Tl2SnCl6 (Fm-3m), +1.5% biaxial strain in the (001) plane | GGA-PBEsol | lowest optical phonon frequency at Γ (imaginary shown as negative) -36.94 cm^-1 | mean clamped-ion dielectric constant 3.994 | static refractive index n(0) averaged over directions 1.999; vs expt.: unstrained Tl2SnCl6 (Fm-3m): refractive index 1.886 (powder, at 589 nm, grain immersion in white light)
Cu$_2$MnHfS$_4$ (I-42m, no. 121), +1% (010) biaxial strain | r²SCAN+rVV10 | electron band mass 1.11 m₀
V$_4$AlSn (I422, no. 97) | r²SCAN | average volume per atom 15.6 Å3/atom
ordered Si$_{0.5}$Ge$_{0.4}$Sn$_{0.1}$ (Imm2, no. 44), -1.2% [001] uniaxial strain | GFN1-xTB (tight binding) | strain energy per atom 0.753 meV atom⁻¹ | uniaxial tensile stress (negative in compression) -0.820 GPa
In$_3$Ga$_2$AlP$_6$ (Pm, no. 6), strained +4.5% in shear between [010] and [100] | rSCAN | m$_h$* (harmonic average over directions) 0.252 m₀
LaNiSb (P6$_3$/mmc, no. 194), +2.4% (10-10) biaxial strain | GGA-PBEsol | average volume per atom 23.4 Å3/atom
α-CO | BEEF-vdW | average volume per atom 22.7 Å3/atom
D019 WCo$_3$ (P6$_3$/mmc, no. 194) | HSE (remark: doubtful) | average volume per atom 11.5 Å3/atom; vs expt.: volume 11.69 Å³/atom (diffraction)
BaSrZr2O6 (Amm2), -2% biaxial strain in the (100) plane | HSE06@PBE | calculated E$_{gap}$ 5.09 eV
Au$_2$Cu$_3$ (I4/mmm, no. 139) | PET-MAD-S 1.6 (machine-learned potential) | lowest optical phonon frequency at Γ (imaginary shown as negative) 82.76 cm^-1
BaCaCu$_8$Sb$_4$ (C2/m, no. 12) | HSE (remark: doubtful: it includes the strain energy of another functional's geometry) | heat of formation -0.29 eV/atom
AlInSi2S6 (P312) | rev-vdW-DF2 | average volume per atom 20.7 Å3/atom
Cr3Si-type V$_3$Ge, +0.5% [110] uniaxial strain | vdW-DF3-opt1 | average volume per atom 13.1 Å3/atom; vs expt.: unstrained V3Ge (Pm-3n): volume 13.69 Å³/atom (diffraction)
Pt$_{10}$AlGaAs$_2$ (I4/mmm, no. 139) | SevenNet-l3i5 (machine-learned potential) | average volume per atom 16.1 Å3/atom
Cu2CdSnTe4 (Aem2) | PET-MAD-S 1.6 (machine-learned potential) | heat of formation -0.23 eV/atom
Ru9Al (P-6m2), -0.5% biaxial strain in the (11-20) plane | GFN1-xTB (tight binding) | strain energy per atom 0.726 meV atom⁻¹ | average in-plane normal stress (+ tensile, − compressive) -2.085 GPa
8H-SiC, -0.8% (11-20) biaxial strain | r²SCAN | calculated smallest valence-to-conduction band gap at the same k-point 3.271 eV; vs expt.: unstrained SiC (3C, F-43m): smallest direct gap 6.0 eV (298 K)
MgIrRuFeC (Pmmm, no. 47) | r²SCAN (remark: not the ground state) | longitudinal acoustic velocity (polycrystalline average) 5.705 km/s | S-wave velocity of the polycrystalline material 2.949 km/s | Debye temperature (elastic) 419.9 K
MnTe (F-43m) | HSE (remark: doubtful) | calculated E$_{gap}$ 1.23 eV; vs expt.: MnTe (zincblende, F-43m): band gap 3.2 eV (film, s-p bandgap, MBE epilayer, optical reflectance)
BaAl2TiO6 (R-3) | GGA-PBEsol (remark: doubtful) | m$_h$* (harmonic average over directions) 1.925 m₀
Nb$_2$WSi$_3$C$_6$ (P3m1, no. 156) | r²SCAN | heat of formation 0.05 eV/atom
monoclinic WP$_2$ | r²SCAN | minimum first-shell coordination distance d$_{min}$ of P 2.183 Å | d$_{max}$ from P to its first coordination shell 2.746 Å
Pd$_2$AuTl (Pm-3m, no. 221) | WC (remark: doubtful: it includes the strain energy of another functional's geometry) | total-energy difference E − E(ordered Fm-3m) 38.64 meV atom⁻¹
Cs$_4$TlBi$_3$ (Pmm2, no. 25) | GGA-PBEsol | electronic density of states near the Fermi level (within about 0.2 eV) 0.337 states/eV per atom
triclinic MnC18N5H16O4 (P-1) | r²SCAN+rVV10 | magnetization M 0.09 Bohr magnetons per atom
SnSb$_2$O$_6$ (C2/c, no. 15) | MACE-MPA-0 (machine-learned potential) | heat of formation -1.51 eV/atom
NaSnCl$_3$ (P1, no. 1), constrained to the AgSnCl$_3$ lattice | GW (G0W0@r²SCAN) | calculated smallest valence-to-conduction band gap at the same k-point 5.277 eV
Cs3Ag2I (P4/mmm), +3% uniaxial strain along [100] | MACE-MPA-0 (machine-learned potential) | average volume per atom 48.5 Å3/atom
Co$_4$PtMn$_3$ (R3m, no. 160) | MACE-MPA-0 (machine-learned potential) | VRH shear modulus G 71.91 GPa | isotropic Young's modulus in the Voigt–Reuss–Hill (VRH) scheme 169.6 GPa | C$_{11}$ 214.8 GPa | C$_{12}$ 24.62 GPa | C$_{13}$ 21.92 GPa | C$_{33}$ 226.0 GPa
Mn3NP (Cmcm), spins ferromagnetic | HSE12 (remark: doubtful) | average volume per atom 14.2 Å3/atom
MgScCuZn (P-43m, no. 215) | PET-MAD-S 1.6 (machine-learned potential) | heat of formation -0.24 eV/atom
CaZnGa3 (I-4m2) | OFR2 | average volume per atom 18.6 Å3/atom